Calculated properties

compound & symmetry & system & theory & remark & result & experimental value \\
\hline
Rb2CaZn2Se2S2 & Cm & - & SevenNet-0 (machine-learned potential) & - & E$_{f}$ -1.23 eV per atom & - \\
ordered Nb$_{0.75}$Ta$_{0.25}$CoSi & Pmm2, No. 25 & - & hybrid DFT (HSE06) & doubtful & E$_{f}$ -0.38 eV per atom & - \\
(101) Hf$_{3}$Ru$_{2}$Ir surface & P4/mmm, No. 123 & 9.2 Å film & DFT-PBEsol & - & density of electronic states g(E) within roughly 0.2 eV on either side of the Fermi level 0.615 states/eV per atom & - \\
wurtzite InP & P63mc & Sb substituting for In, 1 in 24 & GW (G0W0@PBE) & doubtful & computed largest eigenvalue gap in the neighborhood of the Fermi level 0.503 eV & InP (P63mc): band gap 1.42 eV (nanostructure, 300 K, photoluminescence) \\